{"formula": "B2CV6", "sg": "R-3", "xc": "DFT (r2SCAN)", "volume [Å³ per atom]": 11.2}
{"formula": "Mo2AsP2", "sg": "Cm", "xc": "PET-OMat-S (machine-learned potential)", "volume [Å³ per atom]": 16.2}
{"formula": "BaCaScTaO6", "sg": "F-43m", "xc": "MACE-MPA-0 (machine-learned potential)", "volume [Å³ per atom]": 13.8}
{"formula": "Hf2MoPtSi2", "sg": "Pmn2_1", "xc": "DFT-PBEsol", "volume [Å³ per atom]": 16.1}
{"formula": "Cr2Al", "sg": "P-3m1", "xc": "DFT-PBEsol", "volume [Å³ per atom]": 12.0}
{"formula": "Ti6O", "sg": "Cmmm", "experiment": "Ti6O (P-31m): volume = 15.43 Å³/atom (diffraction)", "xc": "DFT (r2SCAN)", "volume [Å³ per atom]": 15.0}
{"formula": "monoclinic Pt3Si", "xc": "PET-OMat-S (machine-learned potential)", "volume [Å³ per atom]": 15.2}
{"formula": "GaAl3P3Bi", "sg": "R3m", "xc": "PET-OMAD-S (machine-learned potential)", "volume [Å³ per atom]": 22.8}
{"formula": "In2GaP2As", "sg": "Cm", "xc": "hybrid DFT (HSE06)", "volume [Å³ per atom]": 24.7}
{"formula": "AgLiCdSiSe2S2", "sg": "P1", "xc": "optB86b-vdW", "volume [Å³ per atom]": 22.9}
{"formula": "Rb3K2CuAsP", "sg": "R3m", "xc": "PET-OMat-S (machine-learned potential)", "volume [Å³ per atom]": 33.0}
{"formula": "TaTiPtAl3", "sg": "P63mc", "xc": "BEEF-vdW", "volume [Å³ per atom]": 15.7}
{"formula": "BaSrTl4S4", "sg": "P2/m", "xc": "rev-vdW-DF2", "volume [Å³ per atom]": 30.3}
{"formula": "Sc2Se3", "sg": "P21/m", "xc": "DFT (r2SCAN)", "volume [Å³ per atom]": 24.8}
{"formula": "CaAuMg2Ga", "sg": "Fmm2", "xc": "r2SCAN+SOC", "volume [Å³ per atom]": 22.3}
{"formula": "Zr2O", "sg": "P4_2/mnm", "xc": "r2SCAN+D3(BJ)-ATM", "volume [Å³ per atom]": 15.9}